MgMn6Sn6 (#191) by r²SCAN+DMFT at 600 K with a fixed double counting → light transmittance τv (metal film, thickness 10 nm, DMFT) 18 %, paramagnetic gap from the DMFT optics calculation 0.0 eV, conductivity spectral weight from 0 to 0.5 eV in DMFT, normalised to its band-theory value 68 %, absorption coefficient at a wavelength of 5000 nm from dynamical mean-field theory 20.6 per μm, 5000 nm optical reflectivity within DMFT 78 %, solar absorptance αs of a planar surface (DMFT) 41.7 %
La2Fe2Si2N (#12) by r²SCAN+DMFT at 600 K with no U on the anions and a fixed double counting → light transmittance τv (metal film, thickness 10 nm, DMFT) 28 %, paramagnetic gap from the DMFT optics calculation 0.0 eV, conductivity spectral weight from 0 to 0.5 eV in DMFT, normalised to its band-theory value 100 %, absorption coefficient at a wavelength of 5000 nm from dynamical mean-field theory 19.1 per μm, 5000 nm optical reflectivity within DMFT 77 %, solar absorptance αs of a planar surface (DMFT) 48.8 %
Co5Ni (#189) by r²SCAN+DMFT at 600 K with a fixed double counting → light transmittance τv (metal film, thickness 10 nm, DMFT) 21 %, paramagnetic gap from the DMFT optics calculation 0.0 eV, conductivity spectral weight from 0 to 0.5 eV in DMFT, normalised to its band-theory value 73 %, absorption coefficient at a wavelength of 5000 nm from dynamical mean-field theory 49.5 per μm, 5000 nm optical reflectivity within DMFT 92 %, solar absorptance αs of a planar surface (DMFT) 25.4 %
W2MnB2 (#127) by r²SCAN+DMFT at 600 K with a fixed double counting → light transmittance τv (metal film, thickness 10 nm, DMFT) 19 %, paramagnetic gap from the DMFT optics calculation 0.0 eV, conductivity spectral weight from 0 to 0.5 eV in DMFT, normalised to its band-theory value 69 %, absorption coefficient at a wavelength of 5000 nm from dynamical mean-field theory 34.9 per μm, 5000 nm optical reflectivity within DMFT 87 %, solar absorptance αs of a planar surface (DMFT) 38.9 %
GdFe4Ga8 (#139) by r²SCAN+DMFT at 600 K with a fixed double counting → light transmittance τv (metal film, thickness 10 nm, DMFT) 19 %, paramagnetic gap from the DMFT optics calculation 0.0 eV, conductivity spectral weight from 0 to 0.5 eV in DMFT, normalised to its band-theory value 73 %, absorption coefficient at a wavelength of 5000 nm from dynamical mean-field theory 28.4 per μm, 5000 nm optical reflectivity within DMFT 84 %, solar absorptance αs of a planar surface (DMFT) 44.1 %
Zr3Mn2Ga6 (#59) by r²SCAN+DMFT at 600 K with a fixed double counting → light transmittance τv (metal film, thickness 10 nm, DMFT) 23 %, paramagnetic gap from the DMFT optics calculation 0.0 eV, conductivity spectral weight from 0 to 0.5 eV in DMFT, normalised to its band-theory value 99 %, absorption coefficient at a wavelength of 5000 nm from dynamical mean-field theory 22.1 per μm, 5000 nm optical reflectivity within DMFT 80 %, solar absorptance αs of a planar surface (DMFT) 45.2 %
WMn2B4 (Immm) by r²SCAN+DMFT at 600 K with a fixed double counting → light transmittance τv (metal film, thickness 10 nm, DMFT) 25 %, paramagnetic gap from the DMFT optics calculation 0.0 eV, conductivity spectral weight from 0 to 0.5 eV in DMFT, normalised to its band-theory value 72 %, absorption coefficient at a wavelength of 5000 nm from dynamical mean-field theory 35.7 per μm, 5000 nm optical reflectivity within DMFT 87 %, solar absorptance αs of a planar surface (DMFT) 41.2 %
Heusler Co2MnGe by r²SCAN+DMFT at 600 K with a fixed double counting → light transmittance τv (metal film, thickness 10 nm, DMFT) 20 %, paramagnetic gap from the DMFT optics calculation 0.0 eV, conductivity spectral weight from 0 to 0.5 eV in DMFT, normalised to its band-theory value 40 %, absorption coefficient at a wavelength of 5000 nm from dynamical mean-field theory 21.2 per μm, 5000 nm optical reflectivity within DMFT 79 %, solar absorptance αs of a planar surface (DMFT) 41.7 % [measured: band gap 0 eV (L21 Heusler, metallic, no gap)]
Fe7Co (#229) by r²SCAN+DMFT at 600 K with a fixed double counting → light transmittance τv (metal film, thickness 10 nm, DMFT) 17 %, paramagnetic gap from the DMFT optics calculation 0.0 eV, conductivity spectral weight from 0 to 0.5 eV in DMFT, normalised to its band-theory value 62 %, absorption coefficient at a wavelength of 5000 nm from dynamical mean-field theory 39.8 per μm, 5000 nm optical reflectivity within DMFT 89 %, solar absorptance αs of a planar surface (DMFT) 28.2 %
Co2Ga3 (#164) by r²SCAN+DMFT at 600 K with a fixed double counting → light transmittance τv (metal film, thickness 10 nm, DMFT) 28 %, paramagnetic gap from the DMFT optics calculation 0.0 eV, conductivity spectral weight from 0 to 0.5 eV in DMFT, normalised to its band-theory value 84 %, absorption coefficient at a wavelength of 5000 nm from dynamical mean-field theory 40.0 per μm, 5000 nm optical reflectivity within DMFT 92 %, solar absorptance αs of a planar surface (DMFT) 48.4 %